[r²SCAN] titanium tin oxide Ti2Sn3O10 (#35), (1 0 0) surface plane: surface energy = 1.05 J/m²
[r²SCAN] Ga2TeSe2(1 3 -3) slab (#9): surface energy = 0.38 J/m²
[r²SCAN] neodymium iridium oxide Nd6IrO12 (#148) (remark: 4f moments left out): maximum atomic magnetic moment μ_max = 1.23 Bohr magnetons, μ0M = 0.00 T
[r2SCAN with the coupling to phonons] A15 Mo3Ge: Sommerfeld constant from r2SCAN with any spin-orbit coupling correction included = 6.63 mJ/(mol K²)
[Boltzmann equation in the hybrid HSE06] Mg2GaSbN4 (Pmn21): relative weight of the Wigner coherence term in κ_lat at 300 K (BTE with the HSE06 hybrid functional) = 0.32 %, ratio of κL along the most conductive direction to that along the least conductive at 300 K (Boltzmann transport, HSE06) = 1.53, lowest directional lattice thermal conductivity at 300 K from the Boltzmann transport equation with HSE06 = 50.33 W m⁻¹ K⁻¹, HSE06 average phonon linewidth-to-frequency ratio at 300 K = 0.4 %, mean phonon thermal conductivity at 300 K from Boltzmann transport with the HSE06 hybrid functional = 63.43 W m⁻¹ K⁻¹
[r2SCAN+rVV10] PTeSe3 (#11): ΔEf = 0.08 eV per atom
[r2SCAN+rVV10] Be2TeS (#122): magnetic moment = 0.00 μ_B/atom
[r²SCAN] TiW intermetallic (#65), (1 1 1) surface plane: surface energy = 2.54 J/m²
[G0W0@r2SCAN] TiS (titanium monosulfide) (#187): τe at 2 eV (G₀W₀) = 5.44 fs, electron IMFP at 2 eV (G0W0) = 1.4 nm, electron IMFP at 5 eV (G0W0) = 0.6 nm, hot-hole lifetime at 2 eV (G0W0) = 3.6 fs, inelastic mean free path (IMFP) of 2 eV holes from G₀W₀ = 1.5 nm
[the Boltzmann equation for a metal (r2SCAN, scaled by Ziman's formula, with PBEsol's spin-orbit correction)] BaPt2 intermetallic (#227): phonon-limited electrical resistivity at 77 K from the Ziman formula = 7.03 micro-ohm cm
[r²SCAN] CdAg2SiSe2S2 (#5) (remark: without LO-TO splitting): top zone-centre optical mode = 493 1/cm
[linear response in r2SCAN] Zr4BN3 (#166), spin-orbit: if heavy: electron-phonon coupling parameter λel-ph = 0.77
[r²SCAN] calcium metagermanate garnet(1 0 1) slab (remark: may be polar): surface energy = 1.45 J/m²
[r2SCAN, from the optical spectrum] magnesium tantalum nitride Mg5Ta3N8 (#166), wavelength: 633, thickness: 10: conduction-electron plasma energy = 3.33 eV
[r2SCAN+rVV10] antifluorite rubidium monoxide: cell volume per atom = 25.0 Å³ per atom; vs measured: volume = 25.52 Å³/atom (diffraction)
[r²SCAN] FePt2 intermetallic (#139), (1 0 1) surface plane: surface energy = 2.10 J/m²
[r²SCAN] scandium zinc silicide Sc2ZnSi2 (#12), (1 1 2) surface plane: vacuum work function = 4.22 eV
[r²SCAN] MnPd3Ge2 (Pnma), (012) surface: surface energy = 1.23 J/m²
[derived from AMSET without the carriers' screening of phonons (r2SCAN's bands fitted to HSE06's, with spin-orbit coupling), and from the phonons' Boltzmann equation (r2SCAN)] bismuth molybdenum oxide Bi6MoO12 (#148): maximum n-type thermoelectric figure of merit at 900 K (κL scaled from 300 K) = 0.3377
[r²SCAN] CaZn(CO3)2 (R-3), (10-14) surface: ionisation energy = 6.50 eV
[r²SCAN] La4IrHg (F-43m): bulk modulus B0 = 54 GPa
[derived from Eliashberg theory (on r2SCAN's linear response, with PBEsol's spin-orbit correction)] WAs2 (tungsten diarsenide) (#12): clean-limit depairing current density = 5.5 MA/cm²
[r²SCAN] calcite-type aluminum orthoborate: shear modulus G = 153 GPa, Young's modulus (Y) = 375 GPa
[r2SCAN+U] CoCu2SiO5 (#12) (remark: without LO-TO splitting): top zone-centre optical mode = 964 1/cm